Calculated properties

Ag₅Zr(110) slab (P4/mmm, #123), d_slab = 8.3 Å by HSE06 -> calculated band-gap energy 0.0 eV
MoNb₄Ta₄ (I4/mmm, #139) by PET-OMAD-S (machine-learned potential) -> elastic modulus C44 27.14 GPa, ν_VRH 0.408, polycrystalline longitudinal sound velocity 4.087 km/s, transverse acoustic velocity v_T in polycrystalline form 1.615 km/s, θ_D^el 210.6 K
Al₂Sr(11-20) slab (P6/mmm, #191), d_slab = 6.9 Å by LDA -> WF 3.7 eV
AlMn (P4/mmm, #123) by mBEEF -> N(E) within ~0.2 eV of E_F 0.488 states/eV per atom, average Fermi velocity 4.964 10⁵ m/s, spin polarisation in the vicinity of the Fermi level -47.20 %, largest local magnetic moment (spin contribution) 2.636 μ_B [measured: AlMn (τ, P4/mmm): ordered moment 1.94 μB (for Mn)]
Cu₂YSi₂ (Fmmm, #69) by HSE06 -> calculated band-gap energy 0.0 eV
ordered Cd₀.₅Hg₀.₅O (R-3m, #166) by HSE06 -> average volume per atom 17 Å³ per atom [measured: Cd0.5Hg0.5O (C2/m): volume 15.04 Å³/atom (diffraction)]
Y2PdGa2 (C2/m), Zn substituting for Ga (4-fold site), 25% Zn by PBEsol -> N(E) within ~0.4 eV of E_F 0.758 states/eV per atom
WMoZrO₈ (Cc, #9) by B3PW91 -> median of the optical transition energies 8.902 eV
BiAgFr₂Cl₆ (Fm-3m, #225), neutral missing Cl atom (v_Cl), supercell of 30 atoms by revPBE0 -> calculated energy separation between the highest filled and lowest empty states 2.056 eV, total spin moment m_s of the cell 1 μ_B, largest local magnetic moment (spin contribution) 0.367 μ_B
AlCuAg₂Sc₄ (R-3m, #166), Ag-site Mg (Mg_Ag), 1 out of 8 by MACE-MPA-0 (machine-learned potential) -> substitutional energy 0.5 eV
CuYS₂ (Pnma, #62), S-site As (As_S) (4-fold site), 1 out of 16 by HSE06 (remark: doubtful) -> total spin moment m_s of the cell 0.500 μ_B, largest local magnetic moment (spin contribution) 0.155 μ_B
Y3Sc2SiTe5 (C2/m) by rev-vdW-DF2 (remark: doubtful: it includes the strain energy of another functional's geometry) -> energy of mixing ΔE_mix (reference states: Sc₅SiTe₅ and Y₅SiTe₅, both in space group C2/m) 18.23 meV atom⁻¹